DFT results

[WC] CdAg2SiS3Se (Cm, No. 8), (010) facet, slab thickness = 7.8 Å: CBM depth below vacuum = 4.3 eV
[r²SCAN] Al4Ni3Pt (I4/mmm, No. 139), neutral Pt-site vacancy (V_Pt), supercell size: 32 atoms, reference: pure elements: energy of formation = 2.3 eV
[PBEsol+DMFT] Mn6Ca3S2I16 (P1, No. 1), well-separated dopants: largest screened d-shell local moment in the paramagnetic phase = 4.860 Bohr magnetons, largest instantaneous d-shell magnetic moment = 4.874 Bohr magnetons
[sX-LDA] rock-salt PbS: computed maximum bandgap in the neighbourhood of the Fermi energy = 0.516 eV, computed energy separation between the highest filled and lowest empty states = 0.516 eV; vs measured: band gap 0.41 eV (direct)
[OFR2] ordered Ta0.25Nb0.75Fe3 (Im-3m, No. 229) (remark: doubtful: it includes the strain energy of another functional's geometry): E_mix (ref. NbFe3 and TaFe3, both Pm-3m) = 0.036 meV atom⁻¹
[HSE] PtZr2Si2 (P4/mbm, No. 127), Au substitutional on Pt (Au_Pt), site fraction 1/6: DOS near EF (about ±0.4 eV) = 0.311 states/eV per atom
[HSE12s] GeC (P2/m, No. 10), neutral Ge-site vacancy (V_Ge) (site 1 of 2), 32-atom simulation cell: computed maximum bandgap in the neighbourhood of the Fermi energy = 0.388 eV, computed energy separation between the highest filled and lowest empty states = 0.388 eV
[r²SCAN] InNa5O4 (Pmmn, No. 59), (010) facet, slab thickness = 7.6 Å: surface energy γ = 0.8 J/m²
[HSE] MgPtIn (F-43m) (remark: doubtful: it includes the strain energy of another functional's geometry): formation energy per atom = -0.7 eV atom⁻¹
[HISS] Cs2SnCl6 (P-3m1): computed minimum direct band gap = 4.827 eV; vs measured: Cs2SnCl6 (Fm-3m): optical gap 4.66 eV (diffuse reflectance)
[r2SCAN+D3(BJ)-ATM] Sc2Se3 (P21/m): average volume per atom = 24 Å³/atom
[mBEEF] Ni3GeSi (P-6m2), (11-20) surface, 7.6 Å film: DOS near EF (about ±0.2 eV) = 0.508 states/eV per atom
[GGA-PBEsol] Sn4CuNi2 (R-3m, No. 166), (10-11) facet, slab thickness = 10.7 Å: vacuum work function = 4.4 eV
[r²SCAN] Sc4Y3N7 (I4mm, No. 107), Zr substitutional on Sc (Zr_Sc) (site 1 of 4), 12.5% Zr doping: lattice parameter along the a axis = 3.319 Å, lattice parameter c = 32.79 Å, mean dopant-site bond length (CN = 6) = 2.309 Å, volume change per atom = 0.010 %
[GGA-PBEsol] Pb5Se5S (C2/m, No. 12): formation energy per atom = -0.4 eV atom⁻¹
[r²SCAN] InAu (P2_1/m, No. 11): lattice parameter along the a axis = 3.696 Å, unit cell dimension b = 4.254 Å, lattice parameter c = 5.666 Å
[r²SCAN] Zr2Hf4CO2 (C2/m, No. 12): isotropic aggregate VS = 2.684 km/s, Debye temperature from elastic constants = 355.9 K
[GGA-PBEsol] Sc2CoSi2 (P4/mbm): computed VBM–CBM gap = 0.0 eV
[HSE] In2Sc2Y3N7 (Imm2, No. 44), Sn substitutional on In (Sn_In) (site 2 of 2), site fraction 1/4 (remark: doubtful: it includes the strain energy of another functional's geometry): ΔE_sub = 0.7 eV
[r2SCAN+SOC] Zr4PdAg (P4/mmm), (110) surface, 9.3 Å film: vacuum work function = 3.7 eV
[LDA+SOC] RuUB4 (Cmmm, No. 65), (010) facet, slab thickness = 14.0 Å: computed VBM–CBM gap = 0.0 eV
[rVV10] ordered Sn0.5Ge0.0625Si0.4375 (P-4, No. 81), neutral Sn-site vacancy (V_Sn) (site 4 of 4), supercell size: 32 atoms, reference: pure elements (remark: doubtful: it includes the strain energy of another functional's geometry): energy of formation = 0.6 eV
[AM05] CsC (Pnma, No. 62), B substitutional on C (B_C) (6-fold site), site fraction 1/16 (remark: doubtful: it includes the strain energy of another functional's geometry): ΔE_sub = 2.0 eV
[OFR2] AlNb9B17 (C2/m, No. 12), well-separated dopants: DOS near EF (about ±0.4 eV) = 0.351 states/eV per atom
[MACE-MPA-0 (machine-learned potential)] VPt3Zn2 (P4/mmm): lowest ω_opt(Γ) (< 0 if imaginary) = 56.93 cm-1
[HSEsol] MnCaC2O6 (R-3, No. 148), La substitutional on Ca (La_Ca), site fraction 1/4: computed maximum bandgap in the neighbourhood of the Fermi energy = 4.443 eV, computed energy separation between the highest filled and lowest empty states = 0.000 eV, net spin magnetic moment per cell = 19 Bohr magnetons, largest single-site spin moment (m_max) = 4.563 Bohr magnetons
[HSE03] InRh4Se8 (F-43m, No. 216), I substitutional on Se (I_Se) (3-fold site), 3.12% I doping: DOS near EF (about ±0.4 eV) = 0.463 states/eV per atom
[r2SCAN+D3(BJ)-ATM] TiBaO3 (C2/c, No. 15), (001) facet, slab thickness = 8.9 Å: E_vac − E_VBM = 5.7 eV
[r²SCAN] RhCr5 (P4/mmm, No. 123) (remark: doubtful): net spin moment = 0.5 Bohr magnetons per atom
[vdW-DF2] Na2Ti6O13 (C2/m), neutral O vacancy (site 2 of 7), 42-atom cell, from the pure elements (remark: doubtful: it includes the strain energy of another functional's geometry): energy of formation = 5.9 eV
[SCAN] Ti2CaSrO6 (I-42m, No. 121), neutral Ti-site vacancy (V_Ti), supercell size: 40 atoms, reference: pure elements (remark: doubtful: it includes the strain energy of another functional's geometry): energy of formation = 16.5 eV
[GGA-PBEsol] RhYPO (P4/nmm, No. 129), (101) facet, slab thickness = 10.5 Å: surface energy γ = 1.2 J/m²